Computed values

Compound, Symmetry, Case, Theory, Remark, Result, lab value
calcite-type BInO3, -, -, GGA-PBE, -, Voigt–Reuss–Hill shear modulus 67.59 GPa; aggregate Young's modulus Y (VRH) 176.2 GPa; elastic constant C11 291.4 GPa; elastic constant C12 123.0 GPa; elastic constant C13 98.68 GPa, -
InLa2O6Sc, "R3, No. 146", -, MACE-MPA-0 (machine-learned potential), -, Voigt–Reuss–Hill shear modulus 54.29 GPa; aggregate Young's modulus Y (VRH) 137.6 GPa; elastic constant C11 239.7 GPa; elastic constant C12 117.5 GPa; elastic constant C13 56.68 GPa; elastic constant C33 89.25 GPa, -
Ba3Ti2SnO9, Cmm2, -, rigid-ion Morse (force field), doubtful, Voigt–Reuss–Hill shear modulus 89.31 GPa; aggregate Young's modulus Y (VRH) 225.8 GPa; Poisson's ratio (Hill) 0.264; longitudinal acoustic velocity (polycrystalline average) 6.572 km s⁻¹; isotropic aggregate VS 3.721 km s⁻¹; Debye temperature ΘD from the average sound velocity 521.0 K, -
CGe3Si2Sn2, "Cmm2, No. 35", -, SevenNet-l3i5 (machine-learned potential), -, Voigt–Reuss–Hill shear modulus 25.41 GPa; aggregate Young's modulus Y (VRH) 67.88 GPa; Poisson's ratio (Hill) 0.336; Vickers hardness (empirical model) 3.837 GPa; longitudinal acoustic velocity (polycrystalline average) 4.558 km s⁻¹; isotropic aggregate VS 2.267 km s⁻¹, -
zinc-blende GaAs, F-43m, -, r2SCAN meta-GGA, -, Voigt–Reuss–Hill shear modulus 47.04 GPa; aggregate Young's modulus Y (VRH) 116.5 GPa; elastic constant C11 118.3 GPa; elastic constant C12 52.01 GPa; elastic constant C44 59.45 GPa, "shear modulus 46.6 GPa, Young's modulus 116 GPa, C11 118.8 GPa (single crystal, 300 K), C12 53.8 GPa (zincblende, 300 K, recommended value), C44 59.44 GPa (single crystal, 300 K)"
BInNP, "P3m1, No. 156", at the lattice parameters of GaBNP, MACE-MPA-0 (machine-learned potential), -, Voigt–Reuss–Hill shear modulus 29.18 GPa; aggregate Young's modulus Y (VRH) 82.20 GPa; elastic constant C11 187.1 GPa; elastic constant C12 95.68 GPa; elastic constant C13 129.1 GPa; elastic constant C33 338.8 GPa, -
In8P3As5, Pm, Pm order with 46% unlike pairs, SevenNet-0 (machine-learned potential), -, Voigt–Reuss–Hill shear modulus 20.16 GPa; aggregate Young's modulus Y (VRH) 52.88 GPa; relative energy vs. the Amm2 ordering with 42% heteroatomic pairs -0.424 meV per atom; Poisson's ratio (Hill) 0.311; Vickers hardness (empirical model) 3.045 GPa; longitudinal acoustic velocity (polycrystalline average) 3.799 km s⁻¹, -
O3SnZn, "R32, No. 155", -, rigid-ion Morse (force field), -, Voigt–Reuss–Hill shear modulus 75.71 GPa; aggregate Young's modulus Y (VRH) 196.2 GPa; elastic constant C11 269.0 GPa; elastic constant C12 113.0 GPa; elastic constant C13 97.92 GPa; elastic constant C33 286.0 GPa, -
B3 AlP, -, -, GGA-PBEsol, -, Voigt–Reuss–Hill shear modulus 46.00 GPa; aggregate Young's modulus Y (VRH) 117.3 GPa; elastic constant C11 128.4 GPa; elastic constant C12 66.18 GPa; elastic constant C44 59.81 GPa, -
InLiTe2, "P-4m2, No. 115", -, PET-OMat-S (machine-learned potential), -, Voigt–Reuss–Hill shear modulus 9.16 GPa; aggregate Young's modulus Y (VRH) 24.57 GPa; elastic constant C11 48.86 GPa; elastic constant C12 14.40 GPa; elastic constant C13 19.50 GPa; elastic constant C33 30.68 GPa, -
face-centered cubic Ti, -, -, PET-MAD-S 1.6 (machine-learned potential), -, Voigt–Reuss–Hill shear modulus 20.20 GPa; aggregate Young's modulus Y (VRH) 56.21 GPa; elastic constant C11 94.56 GPa; elastic constant C12 81.69 GPa; elastic constant C44 41.32 GPa; Poisson's ratio (Hill) 0.391, "Ti (P63/mmc): Young's modulus 106 GPa (tensile), Poisson's ratio 0.321 (isotropic); Ti (α (hcp), P63/mmc): shear modulus 44 GPa (293 K)"
HfNNbO3, "P21, No. 4", -, MACE-MPA-0 (machine-learned potential), -, Voigt–Reuss–Hill shear modulus 79.93 GPa; aggregate Young's modulus Y (VRH) 207.5 GPa; Poisson's ratio (Hill) 0.298; longitudinal acoustic velocity (polycrystalline average) 5.906 km s⁻¹; isotropic aggregate VS 3.169 km s⁻¹; Debye temperature ΘD from the average sound velocity 465.5 K, -
InGa2Sb3, P63mc, -, PET-OMat-S+D3(BJ) (machine-learned potential), -, Voigt–Reuss–Hill shear modulus 23.41 GPa; aggregate Young's modulus Y (VRH) 59.92 GPa; elastic constant C11 78.13 GPa; elastic constant C12 33.99 GPa; elastic constant C13 22.03 GPa; elastic constant C33 96.16 GPa, -
O6SnSr2Zr, "P4/m, No. 83", -, MACE-MPA-0+D3(BJ) (machine-learned potential), -, Voigt–Reuss–Hill shear modulus 86.43 GPa; aggregate Young's modulus Y (VRH) 216.7 GPa; elastic constant C11 233.6 GPa; elastic constant C12 93.72 GPa; elastic constant C13 90.89 GPa; elastic constant C33 310.9 GPa, -
K2ReI6, Fm-3m, -, PET-OMat-S (machine-learned potential), not the ground state, Voigt–Reuss–Hill shear modulus 3.31 GPa; aggregate Young's modulus Y (VRH) 8.99 GPa; elastic constant C11 13.38 GPa; elastic constant C12 9.31 GPa; elastic constant C44 4.58 GPa; Poisson's ratio (Hill) 0.359, -
ZrSSe, P3m1, -, PBE+D3(BJ), -, Voigt–Reuss–Hill shear modulus 26.89 GPa; aggregate Young's modulus Y (VRH) 65.26 GPa; elastic constant C12 25.26 GPa; elastic constant C13 9.39 GPa; elastic constant C33 47.32 GPa, -
beta-HgS, -, -, MACE-MPA-0 (machine-learned potential), -, Voigt–Reuss–Hill shear modulus 15.16 GPa; aggregate Young's modulus Y (VRH) 41.17 GPa; elastic constant C11 58.37 GPa; elastic constant C12 43.43 GPa; elastic constant C44 24.25 GPa; Poisson's ratio (Hill) 0.358, "C11 81.3 GPa (β, 300 K), C12 62.2 GPa (cubic), C44 26.4 GPa (cubic)"
Fe4Mn3Ni, "C2/m, No. 12", -, MEAM (force field), -, Voigt–Reuss–Hill shear modulus 67.82 GPa; aggregate Young's modulus Y (VRH) 178.3 GPa, -
Heusler MnNi2Sn, "Fm-3m, No. 225", -, MACE-MPA-0 (machine-learned potential), -, Voigt–Reuss–Hill shear modulus 42.50 GPa; aggregate Young's modulus Y (VRH) 116.2 GPa; elastic constant C11 160.9 GPa; elastic constant C12 138.1 GPa; elastic constant C44 93.73 GPa; Poisson's ratio (Hill) 0.367, -
Zr8Al4CN3, P-3m1, -, PET-OMat-S (machine-learned potential), -, Voigt–Reuss–Hill shear modulus 82.40 GPa; aggregate Young's modulus Y (VRH) 202.7 GPa; elastic constant C11 231.9 GPa; elastic constant C12 75.37 GPa; elastic constant C13 72.61 GPa; elastic constant C33 219.9 GPa, -
Al3As5Ga3P, "P3m1, No. 156", -, PET-OMat-S (machine-learned potential), -, Voigt–Reuss–Hill shear modulus 40.32 GPa; aggregate Young's modulus Y (VRH) 100.1 GPa; elastic constant C11 122.8 GPa; elastic constant C12 42.75 GPa; elastic constant C13 27.11 GPa; elastic constant C33 142.2 GPa, -
Pd5Ge2Si3, C2/m, -, MACE-MPA-0 (machine-learned potential), -, Voigt–Reuss–Hill shear modulus 15.57 GPa; aggregate Young's modulus Y (VRH) 43.81 GPa, -
CdLi2Mn3O8, "R-3m, No. 166", -, MACE-MPA-0 (machine-learned potential), -, Voigt–Reuss–Hill shear modulus 45.88 GPa; aggregate Young's modulus Y (VRH) 118.2 GPa; elastic constant C11 226.2 GPa; elastic constant C12 83.35 GPa; elastic constant C13 35.33 GPa; elastic constant C33 128.4 GPa, -
diamond (C), -, -, r²SCAN+rVV10, -, Voigt–Reuss–Hill shear modulus 548.5 GPa; aggregate Young's modulus Y (VRH) 1176 GPa; elastic constant C11 1112 GPa; elastic constant C12 130.3 GPa; elastic constant C44 590.9 GPa, "shear modulus 535.7 GPa (diamond, 298 K, isotropic average), Young's modulus 1141 GPa (diamond, indenter tip), C11 1070 GPa (diamond, single crystal), C12 125.2 GPa (diamond), C44 576 GPa (cubic, single crystal)"
α-quartz GeO2, P3221, -, rigid-ion Morse (force field), -, Voigt–Reuss–Hill shear modulus 21.42 GPa; aggregate Young's modulus Y (VRH) 37.30 GPa; elastic constant C11 49.60 GPa; elastic constant C12 -11.04 GPa; elastic constant C13 -6.17 GPa; elastic constant C33 36.94 GPa, "C11 68.1 GPa (single crystal, Brillouin scattering), C12 22 GPa (single crystal, Brillouin scattering), C13 32 GPa (single crystal, Brillouin scattering), C33 118 GPa (single crystal, Brillouin scattering); GeO2 (amorphous): shear modulus 18 GPa, Young's modulus 43 GPa"
alpha-GeSe, -, -, rev-vdW-DF2, -, Voigt–Reuss–Hill shear modulus 18.50 GPa; aggregate Young's modulus Y (VRH) 45.87 GPa; Poisson's ratio (Hill) 0.240, -
C4Nb3Ta, "Pmm2, No. 25", -, MACE-MPA-0 (machine-learned potential), -, Voigt–Reuss–Hill shear modulus 72.45 GPa; aggregate Young's modulus Y (VRH) 201.2 GPa, -
Mg2TiSiO6, Cm, -, MACE-MPA-0+D3(BJ) (machine-learned potential), -, Voigt–Reuss–Hill shear modulus 63.22 GPa; aggregate Young's modulus Y (VRH) 168.2 GPa; Poisson's ratio (Hill) 0.330; longitudinal acoustic velocity (polycrystalline average) 8.205 km s⁻¹; isotropic aggregate VS 4.133 km s⁻¹; Debye temperature ΘD from the average sound velocity 642.7 K, -
Ge5Si4Sn, "Cm, No. 8", -, SevenNet-0 (machine-learned potential), -, Voigt–Reuss–Hill shear modulus 24.09 GPa; aggregate Young's modulus Y (VRH) 64.28 GPa; Poisson's ratio (Hill) 0.334; Vickers hardness (empirical model) 3.637 GPa; longitudinal acoustic velocity (polycrystalline average) 4.760 km s⁻¹; isotropic aggregate VS 2.375 km s⁻¹, -
GePt2Si, "P21/m, No. 11", -, PET-OMat-S (machine-learned potential), -, Voigt–Reuss–Hill shear modulus 50.21 GPa; aggregate Young's modulus Y (VRH) 135.9 GPa; Poisson's ratio (Hill) 0.353; longitudinal acoustic velocity (polycrystalline average) 4.178 km s⁻¹; isotropic aggregate VS 1.992 km s⁻¹; Debye temperature ΘD from the average sound velocity 264.1 K, -
CoFe2Ni3Pt2, "Pmm2, No. 25", -, EAM (force field), -, Voigt–Reuss–Hill shear modulus 52.79 GPa; aggregate Young's modulus Y (VRH) 144.3 GPa, -
Bi4Sb2SeTe5, "P3m1, No. 156", -, SevenNet-0+D3(BJ) (machine-learned potential), -, Voigt–Reuss–Hill shear modulus 12.59 GPa; aggregate Young's modulus Y (VRH) 34.23 GPa; elastic constant C11 64.08 GPa; elastic constant C12 29.59 GPa; elastic constant C13 34.22 GPa; elastic constant C33 45.68 GPa, -